Simulation summary

With DFT-PBEsol, we obtain for Ga2Al7P3As6 (space group Cm, monoclinic) a hole mass (harmonic mean over directions) of 0.235 m_e and an energy of mixing from Ga3PAs2 and Al3PAs2 in the P3m1 structure of 4.512 meV/atom.
With DFT-PBEsol, we obtain for the (11-20) surface of Li2NbBiO6 (space group R-3) (10.4 Å film) an ionization energy of 7.17 eV.
With DFT-PBEsol, we obtain for CdCs2Se2O6 (space group R-3m, rhombohedral) a formation energy of -1.35 eV/atom.
With WC, we obtain for ordered Sc0.5In0.5N (space group R-3m, rhombohedral) a theoretical smallest direct gap of 2.545 eV.
With HSEsol, we obtain for the (11-20) surface of CuPt-ordered Ga2PAs (space group R3m) (3.9 Å film) a theoretical smallest direct gap of 2.619 eV. As measured, GaP0.5As0.5 (alloy, F-43m) has a smallest direct gap of 2.04 eV (polycrystal, 1e+17 carriers per cm³, 300 K, electroreflectance).
With PBE0@PBE, we obtain for 4H-silicon carbide (10-10) (space group P63mc, hexagonal) (5.3 Å film, hydrogen-capped) a theoretical band gap of 4.88 eV. In the lab, bulk SiC (4H, P63mc) shows a band gap of 3.2 eV (298 K).
With DFT-PBEsol, we obtain for NbTiSi4 (110) (space group F222, orthorhombic) (4.1 Å film) a density of states within about 0.2 eV of the Fermi level of 0.765 states/eV per atom.
Calculations on AlGa4P4N (space group Cm, monoclinic) with DFT-r2SCAN (remark: doubtful: it includes the strain energy of another functional's geometry) yield an energy of mixing from Ga4AlP5 and Ga4AlN5 in the Imm2 structure of 142.2 meV/atom.
Calculations on ordered Ba0.2Sr0.8O (space group Immm, orthorhombic) with DFT-PBE (remark: doubtful: it includes the strain energy of another functional's geometry) yield a formation energy of -2.68 eV/atom.
Calculations on Au substituting for Hg in Na2HgSn (space group F-43m) (1 in 8) with DFT-r2SCAN yield a density of states within about 0.4 eV of the Fermi level of 0.128 states/eV per atom.
With DFT-PBEsol, we obtain for a lead substitutional on yttrium (Pb(Y)) in YNbO4 (yttrium niobate) (space group P2/c, monoclinic) (1 in 4) a lattice constant a of 5.118 Å, a lattice constant b of 5.468 Å, a lattice constant c of 5.285 Å, a mean distance from the doped site to its 8 nearest neighbours of 2.417 Å and a change in volume per atom of 2.026 %.
With DFT (LDA), we obtain for zinc-blende mercuric selenide a volume of 28.2 Å³/atom. Experiment gives it a volume of 28.15 Å³/atom (diffraction).
With optB88-vdW, we obtain for a (010) surface slab of Cu5Ni (about 11 Å thick, with Ag for the outermost Cu) a work function of 4.39 eV.
With DFT-PBE, we obtain for a neutral nitrogen vacancy (V(N)) (next to 3 Hf and 3 Ti) in ordered Hf0.25Zr0.25Ti0.5N (space group R-3m, rhombohedral) (32-atom cell) a density of states within about 0.4 eV of the Fermi level of 0.399 states/eV per atom.
Calculations on GeSi5 (010) (space group Imm2, orthorhombic) (11.7 Å film, hydrogen-capped) with DFT-PBE yield a theoretical band gap of 0.98 eV.
With DFT-PBEsol, we obtain for NbSiC2 (11-20) (space group R3m, rhombohedral) (6.4 Å film) (remark: doubtful: the gap is so narrow that the bands may be crossed or inverted) a theoretical smallest direct gap of 0.262 eV.
With PET-OMAD-S (machine-learned potential), we obtain for WCoP (100) (space group Pnma, orthorhombic) (8.7 Å film) a surface energy of 3.03 J/m2.
Calculations on the (11-20) surface of MgZn3O4 (space group R-3m) (7.6 Å film) with DFT-r2SCAN yield an ionization energy of 5.00 eV.
Calculations on W2InCuO8 (space group C2/c, monoclinic) with DFT-PBEsol yield a formation energy of -1.87 eV/atom.
With DFT-PBEsol, we obtain for Cr2BiAgO8 (space group I-4, tetragonal) a lattice constant a of 5.042 Å, a lattice constant c of 11.54 Å, a density of 6.211 g/cm³, a mean distance to the nearest neighbour of 1.792 Å and a mean distance from Cr to its 4 nearest neighbours of 1.661 Å. As measured, it has a = 5.106, c = 11.909 Å (diffraction).
With DFT-PBEsol, we obtain for the (100) surface of IrGa3 (space group P42/mnm) (9.7 Å film) a work function of 4.76 eV.
With DFT-PBEsol, we obtain for CuCd3Th8 (space group P422, tetragonal) a longitudinal speed of sound in a polycrystal of 3.154 km/s, a transverse speed of sound in a polycrystal of 1.583 km/s and an elastic Debye temperature of 175.5 K.
Calculations on HfNbSe2Te2 (space group P2/m, monoclinic) with rev-vdW-DF2 yield a density of states within about 0.2 eV of the Fermi level of 0.558 states/eV per atom.
Calculations on cubic perovskite lead metastannate (space group Pm-3m, cubic) with DFT-PBEsol yield a lattice constant a of 4.075 Å, a density of 9.173 g/cm³, a mean distance to the nearest neighbour of 2.207 Å and a mean distance from Pb to its 12 nearest neighbours of 2.882 Å. As measured, PbSnO3 (phase not stated) has a density of 8.1 g/cm³.
Calculations on the (11-20) surface of MoRu (space group P-6m2) (5.5 Å film) with DFT-PBEsol yield a surface energy of 3.05 J/m2.
With rVV10, we obtain for a gallium substitutional on germanium (Ga(Ge)) (next to 3 S) in ordered Sn0.5Ge0.5S0.5Se0.5 (space group Pm, monoclinic) (1 in 8) a substitution energy of 0.29 eV.
With PET-MAD-S 1.6 (machine-learned potential), we obtain for an aluminum substitutional on silicon (Al(Si)) in ordered Sn0.25Si0.25Ge0.5 (space group R3m, rhombohedral) (1 in 7) a substitution energy of -0.43 eV.
With DFT-PBE, we obtain for MnMgK2F6 (110) (space group C2/m, monoclinic) (6.2 Å film) a largest spin moment on one atom of 3.940 μB.
With optB88-vdW, we obtain for a sheet of As2Te3 (space group C2/m) (1 layer) an ionization energy of 4.80 eV.
With PBE+D3(BJ), we obtain for a neutral selenium vacancy (V(Se)) (site 3 of 3) in ZrHf2Se6 (space group P-3m1, trigonal) (36-atom cell) a mean outward shift of the defect site's first shell of neighbours of 0.054 Å and a largest shift of a host atom of 0.055 Å.
With MACE-MPA-0 (machine-learned potential), we obtain for Li2NaN3C3O3 (space group Cm, monoclinic) a shear modulus (Hill average) of 6.62 GPa, a Young's modulus (Hill average) of 18.32 GPa, a highest zone-centre vibration of the computed cell of 2250 cm⁻¹, an energy of mixing from NaNCO and LiNCO in the R3m structure of -1.037 meV/atom, a Poisson's ratio (Hill average) of 0.383 and a longitudinal speed of sound in a polycrystal of 4.518 km/s.
Calculations on Al2Ga2NAs2P (space group Pm, monoclinic) with PET-MAD-S 1.6 (machine-learned potential) yield a volume of 19.0 Å³/atom.